{"formula": "CsBr (cesium bromide)", "case": "film with its surfaces parallel to the (101̄0) planes, about 13 Å thick", "xc": "HSE06", "calculated minimum direct band gap [eV]": 4.778}
{"formula": "layered LiRhO₂", "sg": "R3̄m", "case": "(112̄0) facet, 4.6 Å film", "xc": "vdW-DF2", "remark": "doubtful: the gap is so narrow that the bands may be crossed or inverted", "calculated minimum direct band gap [eV]": 0.022}
{"formula": "Ga₄NP₂Sb", "sg": "P3m1", "case": "(112̄0) facet, 9.5 Å film", "xc": "HSE06", "calculated minimum direct band gap [eV]": 1.347}
{"formula": "InGa2BAs4", "sg": "Cm", "case": "(010) surface, 5.9 Å film", "xc": "HSE06", "calculated minimum direct band gap [eV]": 0.784}
{"formula": "SrMgBiI", "sg": "R3̄m", "case": "free-standing 2D crystal, 2 layers", "xc": "HISS", "calculated minimum direct band gap [eV]": 2.279}
{"formula": "YbBr₂ (ytterbium(II) bromide)", "sg": "Pnnm", "xc": "HSE06", "remark": "doubtful: two programs disagree under PBEsol; 4f levels left out", "calculated minimum direct band gap [eV]": 5.768}
{"formula": "NbPo₂H", "sg": "R3m", "xc": "HISS", "calculated minimum direct band gap [eV]": 1.803}
{"formula": "GaAlSeS", "sg": "P3̄m1", "case": "free-standing 2D crystal, 2 layers", "xc": "HISS", "calculated minimum direct band gap [eV]": 3.812}
{"formula": "SrAg2S2", "sg": "P-3m1", "case": "(0001) surface, 6.9 Å film", "xc": "LAK", "calculated minimum direct band gap [eV]": 1.620}
{"formula": "Sr₂AsI", "sg": "R3̄m", "case": "(112̄0) facet, 9.1 Å film", "xc": "PBEsol", "calculated minimum direct band gap [eV]": 1.125}
{"formula": "Hg3Zn2SeTe4", "sg": "Imm2", "case": "(010) surface, 8.9 Å film", "xc": "PBEsol", "calculated minimum direct band gap [eV]": 0.735}
{"formula": "CaBiBS₄", "sg": "C2/m", "case": "free-standing 2D crystal, 2 layers", "xc": "HISS+SOC", "calculated minimum direct band gap [eV]": 3.254}
{"formula": "Na₂TlAs", "sg": "P2₁/m", "case": "(010) facet, 6.8 Å film", "xc": "HISS+SOC", "calculated minimum direct band gap [eV]": 1.201}
{"formula": "RaAs2O6", "sg": "P-31m", "case": "(10-11) surface, 13.9 Å film", "xc": "HISS", "calculated minimum direct band gap [eV]": 5.858}
{"formula": "FrLuS2", "case": "(11-20) film, about 8 Å thick (on the ordered crystal's own axes), with Rb for the outermost Fr", "xc": "HISS", "calculated minimum direct band gap [eV]": 3.593}
{"formula": "gamma-tellurium dioxide", "case": "(100) facet, 8.6 Å film", "xc": "HISS", "calculated minimum direct band gap [eV]": 4.340, "experiment": "bulk TeO2 (alpha-TeO2 (paratellurite), P41212): smallest direct gap 3.79 eV (powder, diffuse reflectance spectroscopy)"}
{"formula": "MgTiN2", "sg": "R-3m", "case": "(11-20) surface, 13.5 Å film", "xc": "HSE06", "calculated minimum direct band gap [eV]": 1.648}
{"formula": "Ag2AuGaF6", "sg": "C2/m", "xc": "WC", "calculated minimum direct band gap [eV]": 1.456}
{"formula": "CuBi3O6", "sg": "P2/m", "case": "(110) surface, 9.5 Å film", "xc": "r2SCAN", "calculated minimum direct band gap [eV]": 0.419}
{"formula": "AlBN₂", "sg": "R3m", "case": "(112̄0) facet, 8.5 Å film", "xc": "HSE06", "calculated minimum direct band gap [eV]": 3.852}
{"formula": "YS₂ (yttrium disulfide)", "sg": "P2₁/c", "case": "(001) facet, 11.6 Å film", "xc": "TM", "calculated minimum direct band gap [eV]": 1.563}
{"formula": "CsRbZn₂P₂", "sg": "P3̄m1", "case": "(112̄0) facet, 6.1 Å film", "xc": "r2SCAN", "calculated minimum direct band gap [eV]": 1.377}
{"formula": "LaO₂", "sg": "Amm2", "case": "(010) facet, 5.6 Å film", "xc": "HSE06", "calculated minimum direct band gap [eV]": 4.037}
{"formula": "MgCd₂S₂Se", "sg": "Imm2", "xc": "HISS", "calculated minimum direct band gap [eV]": 2.818}